Crystal; Symmetry; Case; expt.; Method; Result
Bi2ZnSr6; P31m; -; -; r²SCAN; "lattice constant a 8.904 Å; lattice constant c 5.088 Å"
AcLi2NaP2; P-3m1; Sr incorporated on the Ac sublattice, 11.1% Sr-doped; -; r²SCAN; "lattice constant a 4.403 Å; lattice constant c 7.248 Å; mean distance from the doped site to its 6 nearest neighbours 3.200 Å; change in volume per atom -0.206 %"
V2CaO6; C2/m; S incorporated on the O sublattice (site 1 of 3), sublattice concentration 1/36; -; r²SCAN; "lattice constant a 10.36 Å; lattice constant b 3.629 Å; lattice constant c 7.173 Å; mean distance from the doped site to its nearest neighbour 2.061 Å; change in volume per atom 2.580 %"
UK2O4; Cmmm; Nb incorporated on the U sublattice, 25% Nb-doped; -; GGA-PBEsol; "lattice constant a 7.922 Å; lattice constant b 10.60 Å; lattice constant c 3.416 Å; mean distance from the doped site to its 6 nearest neighbours 2.009 Å; change in volume per atom -2.281 %"
MnIn; P4/mmm; -; -; GGA-PBEsol; "lattice constant a 2.901 Å; lattice constant c 3.865 Å; density 8.666 g/cm³; mean distance to the nearest neighbour 2.818 Å; mean distance from Mn to its 12 nearest neighbours 2.846 Å"
NbLiCl6; R-3; W incorporated on the Nb sublattice, sublattice concentration 1/4; -; r²SCAN; "lattice constant a 6.217 Å; lattice constant c 16.93 Å; mean distance from the doped site to its 6 nearest neighbours 2.333 Å; change in volume per atom -0.696 %"
HfPdAgIn; F-43m; Si substituting for In, 1 in 8; -; r²SCAN; "lattice constant a 6.603 Å; mean distance from the doped site to its 8 nearest neighbours 2.725 Å; change in volume per atom -1.026 %"
Ag3Br2Cl2; P-1; -; -; r²SCAN; "lattice constant a 4.039 Å; lattice constant b 6.564 Å; lattice constant c 6.732 Å"
hexagonal La2O2S; P-3m1; under +3% of biaxial strain in the (0001) plane; unstrained La2O2S (hexagonal, P-3m1): a = 4.062, c = 6.943 Å; GGA-PBEsol; "lattice constant a 4.141 Å; lattice constant c 6.683 Å"
Ga4PdSc; P2_1/m; Si incorporated on the Ga sublattice (5-fold site), sublattice concentration 1/16; -; r²SCAN; "lattice constant a 4.111 Å; lattice constant b 6.617 Å; lattice constant c 7.753 Å; mean distance from the doped site to its 5 nearest neighbours 2.524 Å; change in volume per atom -0.555 %"
triclinic TaBiO4; -; Hf incorporated on the Ta sublattice (site 2 of 2), sublattice concentration 1/4; -; HSE; "lattice constant a 5.519 Å; lattice constant b 7.736 Å; lattice constant c 7.759 Å; mean distance from the doped site to its 6 nearest neighbours 2.090 Å; change in volume per atom -0.974 %"
Fe2Si; P-3m1; -; a = 3.978, c = 5.069 Å (single crystal, single-crystal X-ray diffraction); GGA-PBEsol; "lattice constant a 3.883 Å; lattice constant c 4.775 Å"